According to r2SCAN, BaSrMg4BiAs3 (space group No. 12) has a bulk modulus of 46 GPa.

At the r2SCAN level, Mg2Sc3AlS8 (space group No. 166) shows a bulk modulus of 77 GPa.

At the r2SCAN level, Sc8AsSe7 (space group No. 225) shows a bulk modulus of 87 GPa.

According to r2SCAN+rVV10, Tl6Se3I (space group No. 11) has a bulk modulus of 21 GPa.

According to r2SCAN, AgMg2InS4 (space group No. 8) has a bulk modulus of 55 GPa.

At the r2SCAN+rVV10 level, NaPTeO5 (space group P-1) shows a bulk modulus of 48 GPa.

According to r2SCAN+rVV10, Bi2SnTe4 (space group No. 166) has a bulk modulus of 32 GPa. In experiments on it, the bulk modulus is 35 GPa (synchrotron powder XRD in a diamond anvil cell).

At the r2SCAN+rVV10 level, PtGeTe (space group No. 198) shows a bulk modulus of 127 GPa.

At the r2SCAN+rVV10 level, HfGe4S6 (space group No. 2) shows a bulk modulus of 21 GPa.

According to r2SCAN+rVV10, RbCdInSe3 (space group No. 15) has a bulk modulus of 30 GPa.

According to r2SCAN, bismuth oxyselenide (space group No. 139) has a bulk modulus of 87 GPa.

According to r2SCAN, PbP (space group No. 225) has a bulk modulus of 66 GPa.

At the r2SCAN level, Al9PbBi2Sb7Te (space group R3m) shows a bulk modulus of 51 GPa.

At the r2SCAN level, MgScZr2N4 (space group No. 123) shows a bulk modulus of 232 GPa.

At the r2SCAN level, Ta3NbTc4 (space group No. 229) shows a bulk modulus of 268 GPa.

According to r2SCAN, Sr3Ti2O6 (space group No. 44) has a bulk modulus of 132 GPa.

At the r2SCAN level, BaSi(PO4)2 (space group No. 12) shows a bulk modulus of 90 GPa.

According to r2SCAN, Sr3Ge2O7 (space group No. 139) has a bulk modulus of 152 GPa.

According to r2SCAN, Cu2MgTiO4 (space group P2/m) has a bulk modulus of 151 GPa.

According to r2SCAN+U, NaNi3O6 (space group No. 12) has a bulk modulus of 75 GPa.

According to PBEsol, BaAg4Cd (space group No. 191) has a bulk modulus of 55 GPa.

At the r2SCAN+rVV10 level, Ga6GeAs4Se5 (space group No. 5) shows a bulk modulus of 44 GPa.

According to r2SCAN, SrAuIn4 (space group No. 63) has a bulk modulus of 52 GPa.

At the r2SCAN+rVV10 level, Rb3TlNd4Te8 (space group No. 166) shows a bulk modulus of 31 GPa.